First-principles data

Calculations on tetragonal indium antimonide (InSb) (No. 136) with DFT-LDA yield a volume of 35.1 Å³ per atom. When InSb (F-43m) is measured, the volume is 33.85 Å³/atom (diffraction). With r²SCAN+D4, we obtain for cubic Rb$_{2}$BiIO$_{6}$ (No. 225) (remark: doubtful: it includes the strain energy of another functional's geometry) an energy of formation of -1.28 eV per atom. Calculations on cubic Sr$_{2}$Ir (No. 225) with HSE06 hybrid DFT yield a density of states within about 0.2 eV of the Fermi level of 0.778 states/eV per atom and a mean Fermi velocity of 4.377 10⁵ m/s. With r2SCAN meta-GGA, we obtain for SnSi5Ge4 (Imm2) a density of 4.072 g/cm³, a mean distance to the nearest neighbour of 2.419 Å, a lattice constant a of 3.984 Å, a lattice constant b of 19.95 Å, a lattice constant c of 5.640 Å and a mean distance from Ge to its 4 nearest neighbours of 2.414 Å.